When cubic perovskite CsHgCl3 is calculated with PET-OMat-S (machine-learned potential), the polycrystalline P-wave velocity is 2.990 km s⁻¹, the polycrystalline transverse sound velocity is 1.520 km s⁻¹ and the Debye temperature from elastic constants is 160.7 K.

We ran CHGNet 0.3.0 (machine-learned potential) on cubic SrRuO3 (space group Pm-3m) and found that its polycrystalline P-wave velocity is 5.876 km s⁻¹, its polycrystalline transverse sound velocity is 2.670 km s⁻¹ and its Debye temperature from elastic constants is 384.7 K. In experiments on SrRuO3 (Pnma), the longitudinal speed of sound is 6.312 km/s (polycrystal, 295 K, experimental column of Table IV) and the transverse speed of sound is 3.08 km/s (at 97% of the theoretical density, at room temperature, by ultrasonic pulse-echo, on a sintered polycrystal). In experiments on SrRuO3 (orthorhombic distorted perovskite, Pnma), the Debye temperature is 368 K (ceramic, calorimetric, thermal relaxation calorimetry).

When MgTiAgTl (space group F-43m) is calculated with PET-OMat-S (machine-learned potential), the polycrystalline P-wave velocity is 3.557 km s⁻¹, the polycrystalline transverse sound velocity is 1.711 km s⁻¹ and the Debye temperature from elastic constants is 212.2 K.

When In2Ga2P2SbAs (space group Cm) is calculated with PET-MAD-S 1.6 (machine-learned potential), the polycrystalline P-wave velocity is 4.512 km s⁻¹, the polycrystalline transverse sound velocity is 2.534 km s⁻¹ and the Debye temperature from elastic constants is 284.8 K.

We ran RPBE+D3 on GaSb (space group F-43m) (on the lattice of InSb) (remark: doubtful) and found that its polycrystalline P-wave velocity is 3.176 km s⁻¹, its polycrystalline transverse sound velocity is 2.218 km s⁻¹ and its Debye temperature from elastic constants is 218.0 K. Measurements on unstrained GaSb (zincblende, F-43m) find a Debye temperature of 266 K (300 K).

We ran SevenNet-l3i5 (machine-learned potential) on rock-salt TiN (space group Fm-3m) and found that its polycrystalline P-wave velocity is 9.444 km s⁻¹, its polycrystalline transverse sound velocity is 5.119 km s⁻¹ and its Debye temperature from elastic constants is 800.1 K. Experimentally, TiN (Fm-3m) has a longitudinal speed of sound of 9.4 km/s (Brillouin scattering), a transverse speed of sound of 5.72 km/s (Brillouin scattering) and a Debye temperature of 636 K (B1, calorimetric, computed per mole of metal atoms, not per mole of all atoms, low-temperature specific heat).

When Sr2HfPbO6 (space group Fm-3m) is calculated with MACE-MPA-0 (machine-learned potential), the polycrystalline P-wave velocity is 5.754 km s⁻¹, the polycrystalline transverse sound velocity is 3.187 km s⁻¹ and the Debye temperature from elastic constants is 429.9 K.

We ran MACE-MPA-0 (machine-learned potential) on NiSiAs (space group F-43m) (remark: doubtful: the cell is unstable against strain in DFT) and found that its polycrystalline P-wave velocity is 5.040 km s⁻¹, its polycrystalline transverse sound velocity is 1.690 km s⁻¹ and its Debye temperature from elastic constants is 229.9 K.

When GaAs (space group P63/mmc) is calculated with DFT (LDA), the polycrystalline P-wave velocity is 4.163 km s⁻¹, the polycrystalline transverse sound velocity is 1.826 km s⁻¹ and the Debye temperature from elastic constants is 232.1 K. In experiments on GaAs (F-43m), the longitudinal speed of sound is 5.24 km/s, the transverse speed of sound is 3.35 km/s (300 K) and the Debye temperature is 345 K.

When Al4SbAs3 (space group P-43m) (constrained to the Ga4SbAs3 lattice) is calculated with PET-MAD-S 1.6+D3(BJ) (machine-learned potential), the polycrystalline P-wave velocity is 5.409 km s⁻¹, the polycrystalline transverse sound velocity is 3.059 km s⁻¹ and the Debye temperature from elastic constants is 351.7 K.

When full-Heusler Co2MnSi is calculated with DFT-PBEsol (remark: doubtful), the polycrystalline P-wave velocity is 7.208 km s⁻¹, the polycrystalline transverse sound velocity is 3.898 km s⁻¹ and the Debye temperature from elastic constants is 587.2 K. As measured, it has a Debye temperature of 520 K (calorimetric, low-temperature specific heat).

We ran DFT-PBE on CoPtAgAl (space group P4mm) and found that its polycrystalline P-wave velocity is 3.936 km s⁻¹, its polycrystalline transverse sound velocity is 1.675 km s⁻¹ and its Debye temperature from elastic constants is 231.5 K.